At the r²SCAN level, Sc2MoMn3 (C2/m, monoclinic) shows an elastic stiffness C11 of 131 GPa, an elastic stiffness C12 of 40.3 GPa, an elastic stiffness C13 of 44.7 GPa, an elastic stiffness C22 of 144 GPa, an elastic stiffness C23 of 46.6 GPa and an elastic stiffness C33 of 153 GPa.
At the r²SCAN level, VNiPt4 (Cmmm, orthorhombic) shows an elastic stiffness C11 of 334 GPa, an elastic stiffness C12 of 192 GPa, an elastic stiffness C13 of 224 GPa, an elastic stiffness C22 of 348 GPa, an elastic stiffness C23 of 195 GPa and an elastic stiffness C33 of 355 GPa.
At the r²SCAN level, Rb3ScF6 (Fm-3m) (remark: elastically unstable) shows an elastic stiffness C11 of 84.4 GPa, an elastic stiffness C12 of 10.7 GPa and an elastic stiffness C44 of -8.3 GPa.
According to r2SCAN+rVV10, NaI (Fm-3m) has an elastic stiffness C11 of 41.0 GPa, an elastic stiffness C12 of 7.9 GPa and an elastic stiffness C44 of 8.3 GPa. Experimentally, it has a C11 of 30.35 GPa (NaCl type, single crystal, 298 K), a C12 of 9.12 GPa (300 K) and a C44 of 7.37 GPa (single crystal, 293 K, ultrasonic).